When In18WN20 [P21/m] is calculated with r²SCAN, the ΔH_f is -0.1 eV per atom.
We ran HSE on Pb₂Lu₁₁Y₁₁O₃₆ [Pm] and found that its calculated E_g is 2.0 eV.
When ordered Sr₀.₅Ca₀.₅Te₀.₅Se₀.₅ [P4/nmm] is calculated with the study of doping limits (r2SCAN+rVV10, against HSE06's band edges), the E_CBM − E_pin for n-type doping is -1.27 eV, the p-type pinning level E_pin − E_VBM is -0.50 eV and the higher of the two doping limits, each measured into the gap from its band edge is -0.50 eV.
When Hf10Ga3C6 [Pm] is calculated with r²SCAN, the magnetic moment is 0.0 Bohr magnetons per atom.
When OsSi₂P₄ [Pc] is calculated with r²SCAN, the energy relative to the most stable decomposition products is 12 meV/atom.
We ran rev-vdW-DF2 on Sb3AtI9Br5Cl18 [P1] and found that its ΔH_f is -0.5 eV per atom.
We ran r2SCAN+rVV10 on LaTi₂Bi₂O₂ [P4/nmm] (remark: the magnetic order is undecided) and found that its magnetic moment is 0.1 Bohr magnetons per atom.
We ran r2SCANh on PbMg8Cd15Zn8O32 [C2/m] and found that its calculated band gap with SOC is 1.52 eV, its calculated density is 7.17 g/cm^3 and its energy relative to the most stable decomposition products is 101 meV/atom.
We ran r²SCAN on the (110) surface of YNi7O12 [Im-3] and found that its E_ad of H using r²SCAN is -1.88 eV.
When MgAl₄N₄ [R3̄m] is calculated with HSE, the calculated smallest direct gap is 2.44 eV.
When Na2Ti5O11 [C2/m] is calculated with GGA-PBEsol, the magnetic moment is 0.0 Bohr magnetons per atom.
We ran r2SCAN+rVV10 on RbLaO₂ [P6₃/mmc] and found that its calculated density is 5.46 g/cm^3, its energy relative to the most stable decomposition products is -104 meV/atom and its cohesive energy of the solid is 5.55 eV per atom.
When Sr₅Rh₆Ga₆ [Im3̄m] is calculated with r²SCAN, the ΔH_f is -0.5 eV per atom.
We ran r²SCAN on Ti6TaPd9 [P2/m] (no spin) and found that its calculated density is 9.49 g/cm^3, its cohesive energy of the solid is 5.12 eV per atom and its N(E_F) is 0.637 per eV per atom.
We ran r²SCAN on GaTi2GeTe2 [P-4m2] and found that its ΔH_f is -0.6 eV per atom.
We ran r²SCAN on Rh₁₅Pt₉Sn₄ [C2/m] and found that its ΔH_f is -0.2 eV per atom.
We ran HSE on RuSi₆₄ [P4̄3m] and found that its calculated E_g is 0.8 eV.
When InAlO₃ [Pnma] is calculated with r2SCAN+rVV10, the magnetic moment is 0.0 Bohr magnetons per atom.
We ran r2SCAN+rVV10 on HgZn15Ga2Al2S16Cl12 [P-4] and found that its calculated density is 3.66 g/cm^3, its energy relative to the most stable decomposition products is 27 meV/atom and its cohesive energy of the solid is 3.31 eV per atom.
When PtCu₃ [I4₁32] is calculated with r²SCAN, the calculated E_g is 0.0 eV. In experiments on PtCu3 (disordered fcc (A1), Fm-3m), the band gap is 0 eV (metallic, no gap).
We ran r²SCAN on the (101̄4) surface of LaAl(BO₃)₂ [R3̄] and found that its surface energy σ is 0.7 J/m².
We ran r²SCAN on η-AuSn₄ [Ccce] and found that its volume per atom is 25 A^3/atom. Experiment gives AuSn4 (Aea2) a volume of 24.84 Å³/atom (diffraction).
We ran r²SCAN on SmBS₃ [Pna2₁] (remark: 4f levels left out) and found that its calculated E_g is 2.7 eV.
When orthorhombic BeSiN₂ is calculated with HSE, the ΔH_f is -1.3 eV per atom.